- Si4As2Te3 [P-3]: r2SCAN+rVV10 incompressibility 20 GPa
- NaZnP [P4/nmm]: r²SCAN density 3.56 g/cm^3, formation energy ΔE_cp relative to the most competing phases 21 meV atom⁻¹, atomisation energy per atom 2.51 eV/atom
- RbSrCaCl5 [P2_1/c]: r2SCAN+rVV10 ΔE_f -2.76 eV/atom
- LiMgIr2As [Cc]: r²SCAN volume per atom 17.5 Å3/atom
- LiNiO2 [P2_1/c]: PBEsol+U, of the electrons alone, at long wavelengths index of refraction (n) 3.005, n_max − n_min 0.825
- HfVFe2 [Fm-3m]: GGA-PBEsol volume per atom 13.2 Å3/atom
- Mn2CoZn2 [I4/mmm]: r²SCAN calculated electronic band gap 0.00 eV
- CuFeSeS [I2_12_12_1]: r²SCAN ΔE_f -0.45 eV/atom
- MnInO3 [Cc]: r2SCAN+U calculated electronic band gap 0.36 eV
- RbMo2Br4Cl3 [P2/c]: r2SCAN+rVV10 density 4.28 g/cm^3, formation energy ΔE_cp relative to the most competing phases 26 meV atom⁻¹, atomisation energy per atom 3.49 eV/atom
- MgAl2SbSe4 [P-3m1]: r2SCAN+rVV10 volume per atom 25.5 Å3/atom
- Rb2ThI6 [Fm-3m]: HSE06 calculated E_g (direct) 3.81 eV
- MnCl3 [C2/c]: r2SCAN+U site magnetic moment (max.) 3.89 Bohr magnetons, saturation magnetic polarisation J_s 0.52 T, unsigned degree of spin polarisation at E_F 100 %, energetic preference for ferromagnetism over the lowest-lying alternative ordering 30.8 meV per magnetic atom
- LuOI [P4/nmm]: r2SCAN+rVV10 incompressibility 40 GPa
- Zr3Be5Zn [Amm2]: r²SCAN ΔE_f -0.21 eV/atom
- NaLu2NbO6 [R3]: HSE06 magnetization M 0.00 Bohr magnetons per atom
- Ba4Cu3ScO8 [I4/mmm]: r2SCANh magnetization M 0.00 Bohr magnetons per atom
- Sr8Ni [P-6m2]: r²SCAN density 2.80 g/cm^3, atomisation energy per atom 2.09 eV/atom, D(E_F) 0.82 per eV per atom
- α-BaZn2P2: r²SCAN volume per atom 21.2 Å3/atom [lab value: BaZn2P2 (I4/mmm): volume 21.37 Å³/atom (diffraction)]
- Rb3SbS3 [P2_13]: HSEsol volume per atom 33.4 Å3/atom
- InBr [Cmcm]: GGA-PBE volume per atom 34.2 Å3/atom [lab value: volume 32.67 Å³/atom (diffraction)]
- LiAc(SO4)2 [P-3m1]: HSE06 calculated electronic band gap 7.35 eV
- gamma-FeSi2: GGA-PBE site magnetic moment (max.) 0.18 Bohr magnetons, saturation magnetic polarisation J_s 0.06 T, unsigned degree of spin polarisation at E_F 0.0 %, energetic preference for ferromagnetism over the lowest-lying alternative ordering 2 meV per magnetic atom
- CsSrVO4 [P3]: GGA-PBE ΔE_f -2.59 eV/atom